Simulation summary

Zr3Si3N8 [Pm, monoclinic]; MACE-MPA-0+D3(BJ) (machine-learned potential); lowest optical-branch frequency at the BZ center (negative for an imaginary mode) 55.19 cm⁻¹
GaAlPSb [Pmm2, orthorhombic]; DFT-PBEsol; unit cell dimension a 4.092 Å; cell parameter along the b axis 4.097 Å; lattice parameter c 5.807 Å; mass density 4.255 g/cc; mean NN distance 2.463 Å
ZrNb5CN5 [P3m1, trigonal], uniaxial strain ε = +2% along [11-20]; DFT-r2SCAN; average transverse strain -0.471 %
Zr2TaMoC4 [C2/m]; DFT-r2SCAN; shortest C nearest-neighbour distance 2.228 Å; longest C–neighbour distance in the first coordination sphere 2.323 Å
ZrO2 [Pca21], -1% biaxial strain in the (001) plane; WC; calculated E_g^dir 3.906 eV; vs expt.: unstrained ZrO2 (monoclinic, P21/c): smallest direct gap 5.3 eV (electron energy loss spectroscopy)
GdPd3 [Pm-3m], -0.8% biaxial strain in the (110) plane; DFT-r2SCAN; mean carrier speed at the Fermi energy 5.746 10⁵ m/s; maximum local spin moment 6.820 μB
rocksalt mercury(II) telluride; PET-OMAD-S (machine-learned potential); incompressibility 48 GPa; vs expt.: HgTe (F-43m): bulk modulus 45.5 GPa
alpha-manganese(IV) oxide, spin-unpolarized; DFT-r2SCAN; E − E_FM (FM-initialized reference) 1702 meV per Mn atom
W3NbS7Se [P3m1]; PBE+D3(BJ); V/N 18 Å³ per atom
rutile-type calcium dichloride; DFT-r2SCAN; directional harmonic mean hole mass ⟨1/m_h*⟩⁻¹ 2.137 mₑ; melting temperature T_m 994.3 K; vs expt.: melting point 1045 K (quoted from Patnaik)
Pt5NiGe2Si2 [Cm, monoclinic], (001)-plane biaxial strain: -1%; DFT-PBEsol (remark: doubtful: it includes the strain energy of another functional's geometry); strain energy E_s 6.195 meV per atom
wurtzite gallium monoarsenide, (0001)-plane biaxial strain: +1.2%; PET-OMat-S+D3(BJ) (machine-learned potential); V/N 23 Å³ per atom; vs expt.: unstrained GaAs (F-43m): volume 22.59 Å³/atom (diffraction)
Sr2HfPbO6 [P4/mmm]; DFT-PBEsol (remark: doubtful: it includes the strain energy of another functional's geometry); ΔE_f -2.5 eV atom⁻¹
Li2NbOsS6 [R-3, rhombohedral]; MACE-MPA-0 (machine-learned potential) (remark: without LO-TO splitting); top zone-centre optical mode 390 cm⁻¹
alpha-lithium metagallate; DFT (LDA); unit cell dimension a 2.877 Å; lattice parameter c 14.15 Å; mass density 5.338 g/cc; mean NN distance 2.008 Å; minimum nearest-neighbour distance for Ga 1.977 Å; vs expt.: a = 2.911, c = 14.47 Å (α, trigonal); LiGaO2 (orthorhombic, point group mm2, Pna21): density 4.187 g/cm³ (single crystal)
calcium digermanide (CaGe2) [P-3m1, trigonal]; TPSS (remark: doubtful: it includes the strain energy of another functional's geometry); ΔE_f -0.5 eV atom⁻¹
Zn6S2Se3Te [P3m1, trigonal], +3% [0001]/[1-100] shear strain; HSE06@PBE; calculated energy band gap 1.2 eV
PtNi [P4/nmm, tetragonal], constrained to the RuNi lattice; DFT-PBE; density of states within about 0.2 eV of the Fermi energy 1.409 states/eV per atom; mean carrier speed at the Fermi energy 2.923 10⁵ m/s; spin polarisation near the Fermi level -41.71 %; maximum local spin moment 0.665 μB; directionally averaged bare plasma frequency 6.683 eV; Drude plasma frequency for light polarized in the basal plane 7.059 eV; vs expt.: unstrained Ni0.5Pt0.5 (alloy, Fm-3m): ordered moment 0.28 μB (for Ni, magnetic diffuse neutron scattering)
WHfS4 [I-4, tetragonal]; MACE-MPA-0 (machine-learned potential); V/N 26 Å³ per atom
La2FeScO6 [R-3, rhombohedral]; DFT-PBE; density of states within about 0.2 eV of the Fermi energy 0.559 states/eV per atom; spin polarisation near the Fermi level -100 %
Y3Pd4 [R-3], +4.5% uniaxial strain along [0001]; AM05; density of states within about 0.4 eV of the Fermi energy 0.536 states/eV per atom
forsterite (dimagnesium silicate), +1.5% strain along [100], no Poisson relaxation; HSE06@PBE; calculated energy band gap 6.6 eV; vs expt.: unstrained Mg2SiO4 (forsterite, Pnma): band gap 7.8 eV
HgMg3S3Te [Cm, monoclinic]; SevenNet-l3i5 (machine-learned potential); lowest optical-branch frequency at the BZ center (negative for an imaginary mode) 35.31 cm⁻¹
MgS [F-43m]; GW (G₀W₀@LDA); calculated E_g^dir 5.013 eV
BaSrZrSnO6 [F-43m, cubic], +3% strain along [001], no Poisson relaxation; HSE06@PBE; calculated E_g^dir 5.793 eV
KInSn [F-43m, cubic]; DFT-PBE; lowest optical-branch frequency at the BZ center (negative for an imaginary mode) 105.1 cm⁻¹
Tm2CoIn8 [P4/mmm, tetragonal]; DFT-PBE; ΔE_f -0.3 eV atom⁻¹
Nb2AsP [Imm2, orthorhombic], uniaxial strain ε = +0.75% along [001]; DFT-PBE; strain energy E_s 0.582 meV per atom; σ_uniaxial (tensile > 0) 1.282 GPa
SnPb3O4 [I4mm, tetragonal], (001)-plane biaxial strain: -2.4%; rev-vdW-DF2; calculated E_g^dir 2.099 eV
SnSi5C2Ge4 [Cm], +1.6% uniaxial strain along [100]; DFT (LDA); V/N 18 Å³ per atom
Ruddlesden–Popper Li2SrTa2O7 [I4/mmm, tetragonal]; HSE03; calculated energy band gap 3.4 eV; vs expt.: band gap 3.9 eV (powder, diffuse reflectance)
Ga3AlN4 [Amm2, orthorhombic], uniaxial strain ε = +2% along [010]; GW (G₀W₀@PBE); calculated energy band gap 3.3 eV; vs expt.: Al0.25Ga0.75N (alloy): optical gap 4.2 eV (film, nanostructure, 10 K, approximate absorption edge, waveguide layer in GaN quantum dot heterostructure, photoluminescence excitation)